First-principles data

crystal	space group	case	experiment	method	remark	result
RuNiZnGa	F-43m	-	-	HISS	-	c44 119.3 GPa; Poisson's ratio (Voigt–Reuss–Hill average) 0.290; longitudinal wave speed cL in a polycrystal 5.849 km s⁻¹; transverse elastic wave velocity in the polycrystal 3.180 km s⁻¹; ΘD (elastic) 455.6 K
Mn3Sn	Fm-3m, #225	-	-	LDA	not the ground state; doubtful: it includes the strain energy of another functional's geometry	ΔEf 0.5 eV per atom
SnPb5Si4Ge2	Cm, #8	-	-	r²SCAN	-	average distance d_avg from Sn to the 4 nearest atoms 2.798 Å; average distance d_avg from Pb to the 4 nearest atoms 2.778 Å
NaLi2Sb	R3m, #160	-	-	HSE06	-	calculated electronic band gap 1.1 eV
rhombohedral lanthanum orthoferrite	-	-2% uniaxial strain along [0001]	unstrained LaFeO3 (orthorhombic perovskite, Pnma): ordered moment 4.6 μB (for Fe)	LDA	-	mean density of states in a window of roughly ±0.2 eV centred on EF 0.484 states/eV per atom; spin polarization around the Fermi energy -49.62 %; maximum local spin moment 3.455 μB
La2ScGe2	Immm, #71	-	-	PBEsol	without LO-TO splitting	highest phonon wavenumber at q = 0 (without LO–TO splitting) 242 1/cm
Mg2Sn2P3As	C2	-	-	SOGGA	-	V/N 25 Å³/atom
Ga5AgS8	F-43m	-	-	PBEsol	without LO-TO splitting	highest phonon wavenumber at q = 0 (without LO–TO splitting) 424 1/cm
WMo3S6Te2	P3m1	-	-	r²SCAN+rVV10	without LO-TO splitting	highest phonon wavenumber at q = 0 (without LO–TO splitting) 459 1/cm
CsNaAg2Te2	P-3m1, #164	-	-	r²SCAN+D3(BJ)	-	me* 0.13 mₑ
ordered Sn0.125Ge0.25Si0.625	P-42m, #111	+2% uniaxial strain along [001]	-	PET-OMAD-S (machine-learned potential)	-	V/N 22 Å³/atom
Sc2Te	P63/mmc	-	-	rMS-RPBEl	-	ΔEf -0.7 eV per atom